First-principles data

tetragonal Cu$_{2}$GaBS$_{4}$ (space group I-4), [100] axis strained uniaxially by +4.5% / PBEsol (remark: without LO-TO splitting) / highest zone-center phonon frequency: 608 cm⁻¹
monoclinic Ta$_{10}$MoW (space group C2/m), biaxial ε$_{∥}$ = -0.75%, (001) plane / r2SCAN (remark: without LO-TO splitting) / highest zone-center phonon frequency: 204 cm⁻¹
tetragonal Mg$_{3}$CdS$_{4}$ (space group P-4m2) / PBE0-1/3 (remark: without LO-TO splitting) / highest zone-center phonon frequency: 403 cm⁻¹
Al5C3N (space group P63mc) / PBEsol (remark: without LO-TO splitting) / highest zone-center phonon frequency: 864 cm⁻¹ [experiment: highest zone-centre phonon = 855 cm⁻¹ (powder, Raman backscattering)]